DFT results

We ran SevenNet-0 (machine-learned potential) on Ag2Cu7 in I4/mmm and found that its volume is 13.2 Å³ per atom.
When Ca₂Hg₂Zn₃S₇ in Cm is calculated with r²SCAN, the volume is 24.2 Å³ per atom.
When TaPt₂Se₃Te₃ in Cm is calculated with PBEsol, the volume is 24.4 Å³ per atom.
When Pb₂PdCl₆ in P2₁/c is calculated with r²SCAN, the volume is 26.1 Å³ per atom.
We ran PET-OMAD-S (machine-learned potential) on IrIn3 in Cmcm and found that its volume is 20.5 Å³ per atom.
When K₂CdSbH in P2₁/m is calculated with HSE06, the volume is 29.4 Å³ per atom.
When BaPt₂In in R3̄m is calculated with SevenNet-0 (machine-learned potential), the volume is 26.1 Å³ per atom.
When Mo₄S₂TeSe₅ in Pm is calculated with r2SCAN+rVV10+SOC, the volume is 20.6 Å³ per atom.
We ran MACE-MPA-0 (machine-learned potential) on VCu2 in P6/mmm and found that its volume is 12.4 Å³ per atom.
When monoclinic NiTi is calculated with PBEsol, the volume is 13.2 Å³ per atom. As measured, it has a volume of 13.70 Å³/atom (diffraction).
We ran MACE-MPA-0 (machine-learned potential) on In₂Al₂AsSb₃ in P3m1 and found that its volume is 31.3 Å³ per atom.
When Os₂SiGe in P2₁ is calculated with HSE06, the volume is 14.0 Å³ per atom.
We ran r²SCAN on Co3Cu2Al2 in R3m and found that its volume is 12.2 Å³ per atom.
We ran PET-OMat-S (machine-learned potential) on InAlBP₃ in Cm and found that its volume is 18.9 Å³ per atom.
We ran SevenNet-0 (machine-learned potential) on Ti₆ZnGa in Pm3̄ and found that its volume is 16.2 Å³ per atom.
We ran AM05 on Cs₂GeCl₄Br₂ in I4/mmm and found that its volume is 32.8 Å³ per atom.
When Pt₄NiAlCo₄ in Cmmm is calculated with PBEsol, the volume is 12.7 Å³ per atom.
When Sc₅AgSe₄S₄ in Imm2 is calculated with r²SCAN, the volume is 23.6 Å³ per atom.
When La₃Ag₂NiGaSn₂ in Amm2 is calculated with BEEF-vdW, the volume is 24.8 Å³ per atom.
When Bi₆SeS₅Te₃ in Cm is calculated with rev-vdW-DF2, the volume is 29.0 Å³ per atom.
When Zr4AsSeS4 in Cm is calculated with r²SCAN, the volume is 21.9 Å³ per atom.
When BiSb₃Se₆ in P2₁/m is calculated with r²SCAN, the volume is 29.7 Å³ per atom.
We ran SevenNet-l3i5 (machine-learned potential) on Sc₆Fe₃Zn₃B₂C in C2/m and found that its volume is 15.9 Å³ per atom.
When Zr₃Fe₂Ir in P4/mmm is calculated with PBEsol, the volume is 16.1 Å³ per atom.